Simulation summary

Within r2SCAN, Ca₆Zr₇Tc(BO₃)₁₄ [No. 148] is found to have a B0 of 124 GPa.
Within r2SCAN, Nd₂Ir [No. 58] is found to have a B0 of 71 GPa.
Within r2SCAN, Co₁₅Ni₂Sn [No. 123] is found to have a B0 of 202 GPa.
Sc4TiGe3 [P-31m] was studied in r2SCAN, where its B0 equals 94 GPa.
FeGaB [No. 63] was studied in r2SCAN, where its B0 equals 157 GPa.
Within r2SCAN, Ti₃MoN₄ [No. 217] is found to have a B0 of 298 GPa.
Within r2SCAN+rVV10, MgZnO₂ [No. 59] is found to have a B0 of 183 GPa.
Zr₂VSi₂ [No. 127] was studied in r2SCAN, where its B0 equals 145 GPa.
AlTi₂VO₆ [No. 146] was studied in r2SCAN, where its B0 equals 223 GPa.
Cu₇Se₄ [No. 80] was studied in r2SCAN, where its B0 equals 45 GPa.
Within r2SCAN, Sc₄Rh₃Sn [No. 166] is found to have a B0 of 120 GPa.
Within r2SCAN+rVV10, NaCl-type LaS is found to have a B0 of 88 GPa. Experiment gives LaS (Fm-3m) a bulk modulus of 89 GPa.
Gd₇Cu₁₆AuO₃₂ [No. 1] was studied in r2SCAN+U, where its B0 equals 161 GPa.
Within r2SCAN+rVV10, MgGaS₂Cl [No. 164] is found to have a B0 of 35 GPa.
RbFe12Co14Ga4 [P4/mmm] was studied in r2SCAN, where its B0 equals 97 GPa.
Rb₄ScHf₂SnSbO₁₂ [No. 156] was studied in PBEsol, where its B0 equals 144 GPa.
Within r2SCAN, Dy₃O₄I [No. 123] is found to have a B0 of 71 GPa.
Ni₆P₂S [No. 189] was studied in r2SCAN+rVV10, where its B0 equals 197 GPa.
Within r2SCAN, Hf₂Sb [No. 58] is found to have a B0 of 121 GPa.
HfMo6S14I4Br2Cl6 [C2/m] was studied in r2SCAN+rVV10, where its B0 equals 23 GPa.
Mg₂TiO₄ [No. 62] was studied in r2SCAN, where its B0 equals 115 GPa. When Mg2TiO4 (alloy, Fd-3m) is measured, the bulk modulus is 175 GPa (synchrotron XRD in diamond-anvil cell to 14.9 GPa).
Within r2SCAN+U+rVV10, cubic perovskite LaCuO₃ is found to have a B0 of 198 GPa.
Within r2SCAN, Zr₅Ge₄ [No. 62] is found to have a B0 of 129 GPa.
Within r2SCAN, LaTiTaO₆ [No. 162] is found to have a B0 of 130 GPa.
rock-salt SnTe [Fm-3m] was studied in r2SCAN, where its B0 equals 44 GPa. In experiments on SnTe (Fm-3m), the bulk modulus is 43.5 GPa (cubic, 300 K).
Within r2SCAN, LaTiF₇ [No. 4] is found to have a B0 of 41 GPa.
FeIn₃₁O₄₈ [No. 148] was studied in r2SCAN, where its B0 equals 169 GPa.
KBa₄GeSe₄ [No. 111] was studied in r2SCAN, where its B0 equals 30 GPa.
SrLaPt₆P₂ [No. 99] was studied in r2SCAN, where its B0 equals 150 GPa.
Within r2SCAN, SrCaW₂O₈ [No. 82] is found to have a B0 of 78 GPa.
Ca₂Sb [No. 139] was studied in r2SCAN, where its B0 equals 38 GPa.
InSbO₄ [No. 109] was studied in r2SCAN, where its B0 equals 187 GPa.